PbCd₆S₇ (space group R3m, no. 160) | PBE | V/N 27.3 Å³/atom
SiGe (space group Pmc2₁, no. 26) | LDA | enthalpy of formation 0.01 eV atom⁻¹
ScPb2TaO6 (space group Amm2), -2% biaxial strain in the (001) plane | PET-OMat-S (machine-learned potential) | frequency of the lowest Γ-point optical mode (negative values denote imaginary frequencies) 53.51 cm-1
TiMoS₃ (space group P2₁/m, no. 11), -1.5% (001) biaxial strain | GFN1-xTB (tight binding) (remark: doubtful: it relaxed to a cell whose proportions differ from the given one's by over 8%) | V/N 18.0 Å³/atom
ScCl₃ (space group P6₃/m, no. 176) | PBEsol | enthalpy of formation -2.11 eV atom⁻¹; vs observed: ScCl3 (R-3): formation enthalpy -925 kJ/mol (298 K)
inverse spinel MgGa₂O₄ (space group Imma, no. 74), -2.4% strain applied along the [010] axis | PBE+D3(BJ) | calculated E_gap 2.86 eV
InY₄AlN₆ (space group P3m1, no. 156) | PET-OMat-S (machine-learned potential) | bulk modulus B0 119 GPa
MnS₂ (space group R3̄m, no. 166) | LDA (VWN) | calculated E_gap 0.00 eV; vs observed: MnS2 (Pa-3): band gap 2.0 eV (approximate value quoted from Zhou et al.)
omega-phase Nb | GFN1-xTB (tight binding) | V/N 19.8 Å³/atom; vs observed: Nb (Im-3m): volume 18.07 Å³/atom (diffraction)
TaZn₂ (space group P6₃/mmc, no. 194), +2% (0001) biaxial strain | PET-MAD-S 1.6 (machine-learned potential) | E_strained − E_unstrained 9.111 meV atom⁻¹ | avg. in-plane stress (+ = tension) 4.974 GPa
Rb₂Cu₃S₄ (space group Fmmm, no. 69) | AM05 (remark: doubtful: it includes the strain energy of another functional's geometry) | enthalpy of formation -0.43 eV atom⁻¹
HfVAsP (space group Imm2, no. 44), fixed TaVAsP cell | vdW-DF-cx | electronic DOS in a window of about ±0.2 eV centered on the Fermi energy 0.817 states/eV per atom | Fermi-surface average of vF 2.066 10⁵ m/s | maximum local spin moment 0.000 μB
MgZn3O4 (space group Cm), +2.4% biaxial strain in the (100) plane, other dimensions held | PBE (remark: doubtful: it includes the strain energy of another functional's geometry) | E_strained − E_unstrained -9.765 meV atom⁻¹
SnSi₃ (space group P4̄m2, no. 115) | HSE06 | calculated E_gap 0.74 eV
CdZn₅Sb₄ (space group P4̄2m, no. 111) | HSE06 | calculated E_gap 0.00 eV
CuInSSe (space group R3m, no. 160) | PET-OMat-S (machine-learned potential) (remark: without LO-TO splitting) | maximum zone-center phonon frequency (no LO-TO splitting) 210 cm-1
Co₂NiSi₆ (space group P3̄m1, no. 164), -1.2% (112̄0) biaxial strain | MACE-MPA-0 (machine-learned potential) | V/N 12.9 Å³/atom
FeCoPdCu (space group Pmmm), -3% biaxial strain in the (001) plane | EAM (force field) | E_strained − E_unstrained 9.640 meV atom⁻¹ | avg. in-plane stress (+ = tension) -4.516 GPa
NaSnClBr₂ (space group P4/mmm, no. 123) | HSE06@PBE | calculated direct band gap 0.925 eV
Ge₂AlTaO₆ (space group P4/mmm, no. 123) | rSCAN | effective mass of electrons 0.27 m_e
TaWCo₆ (space group P6̄m2, no. 187) | PBEsol (remark: without LO-TO splitting) | maximum zone-center phonon frequency (no LO-TO splitting) 313 cm-1
B2 TiPt (space group Pm-3m) | TPSS | V/N 15.8 Å³/atom; vs observed: volume 16.26 Å³/atom (diffraction)
HfTaSe4 (space group P2/m), +1.2% biaxial strain in the (100) plane | PBE+D3(BJ) | distance from Se to its farthest first-shell neighbor 2.666 Å | perpendicular strain ε⊥ along the (100) normal -0.478 %
Ba₂CoS₂Br₂ (space group I4/mmm, no. 139), spins antiparallel between neighbouring (101) planes | PBE | calculated E_gap 0.00 eV
CaSnZr2O6 (space group P4/mmm) | LAK | calculated direct band gap 3.135 eV
Ca2ScVO6 (space group I4/m), -2% biaxial strain in the (001) plane | LDA (remark: doubtful) | direction-averaged hole mass mh (harmonic mean) 0.657 m_e
In₂Ga₂S₃Se (space group P3m1, no. 156) | PBE+D3(BJ) | frequency of the lowest Γ-point optical mode (negative values denote imaginary frequencies) 17.37 cm-1
wolframite-type ScTaO₄ | LDA | calculated E_gap 3.94 eV
4H-SiC | non-SCC DFTB (tight binding) | total-energy difference E − E_P3m1 -93.47 meV atom⁻¹
RuAl₂ (space group I4/mmm, no. 139), -1% strain applied along the [100] axis | PBEsol | E_strained − E_unstrained 1.108 meV atom⁻¹ | σ_uniaxial (tensile > 0) -2.550 GPa
FeCoNi (space group Imm2) | PBE | net magnetization 1.62 μB per atom; vs observed: Fe0.3333Co0.3333Ni0.3333 (alloy, Fm-3m): saturation moment per atom 1.7 μB (5 K, SQUID magnetometry)
Al₂PAs (space group Cm, no. 8) | PBEsol | V/N 21.7 Å³/atom